Calculated properties

GFN1-xTB (tight binding) gives ordered Ge₀.₅Si₀.₅C [P4̄m2] (uniaxial strain ∥ [001]: +1%) a theoretical direct gap Eg,dir of 3.173 eV. PBE0@PBE gives hexagonal cadmium(II) sulfide (+1.5% (0001) biaxial strain, out-of-plane dimension fixed) a theoretical direct gap Eg,dir of 2.758 eV. Experiment gives unstrained CdS (wurtzite, P63mc) a band gap of 2.41 eV (300 K). GW (G0W0 from LDA) predicts that wurtzite boron monophosphide has a theoretical direct gap Eg,dir of 3.622 eV. In the lab, BP (F-43m) shows a smallest direct gap of 4.25 eV (film, photo- and electroreflectance). GW (G0W0 from PBEsol) gives wurtzite AlN [P63mc] (at 1.5 GPa) a theoretical direct gap Eg,dir of 5.838 eV. When AlN (2H, P63mc) at ambient pressure is measured, the band gap is 6.2 eV (300 K). TPSS gives the scandium indium nitride Sc₂InN₃ [I4/mmm] (uniaxial strain ∥ [001]: -1.2%) a theoretical direct gap Eg,dir of 0.572 eV. HSE06@PBE gives InGa2AlAs4 [I-42m] a theoretical direct gap Eg,dir of 1.232 eV. DFT (PBE) gives Ga₂AlAs₂Sb [I4̄m2] a theoretical direct gap Eg,dir of 0.171 eV. LDA (VWN) gives berndtite (tin(IV) sulfide) [P3̄m1] a theoretical direct gap Eg,dir of 1.446 eV. In the lab, it shows a smallest direct gap of 2.88 eV (optical measurement). GW (G0W0 from PBE) predicts that ScGaN2 [R-3m] has a theoretical direct gap Eg,dir of 4.061 eV. PBE0 predicts that zinc-blende gallium(III) antimonide [F4̄3m] (uniaxial strain ∥ [111]: +2.25%, transverse dimensions constant) has a theoretical direct gap Eg,dir of 1.284 eV. Experimentally, unstrained GaSb (sphalerite, F-43m) has a band gap of 0.72 eV. GFN1-xTB (tight binding) gives 2H-SiC [P63mc] (at 4 GPa) a theoretical direct gap Eg,dir of 4.245 eV. When SiC (cubic, F-43m) at ambient pressure is measured, the smallest direct gap is 6.0 eV (300 K). HSE06@PBE predicts that sphalerite-type cadmium(II) telluride (+3.6% (001) biaxial strain, out-of-plane dimension fixed) has a theoretical direct gap Eg,dir of 1.125 eV. In experiments on unstrained CdTe (zinc blende, F-43m), the band gap is 1.5 eV. GW (G0W0 from PBE) gives ordered Ga₀.₅Al₀.₅N [P3m1] (ε_biax = +2.4% in the (0001) plane) a theoretical direct gap Eg,dir of 3.923 eV. DFT (PBE) predicts that HfSiC₂ [P3m1] (uniaxial strain ∥ [11̄00]: +1%) has a theoretical direct gap Eg,dir of 1.513 eV. revPBE+D3(BJ) gives hexagonal zinc(II) sulfide a theoretical direct gap Eg,dir of 2.618 eV. As measured, ZnS (P63mc) has a band gap of 3.91 eV (2H, 2 K, gap at Gamma). rSCAN gives B3 aluminium phosphide (4 GPa) a theoretical direct gap Eg,dir of 4.095 eV. In the lab, AlP (cubic, F-43m) at ambient pressure shows a smallest direct gap of 3.6 eV (4.2 K, at Γ point).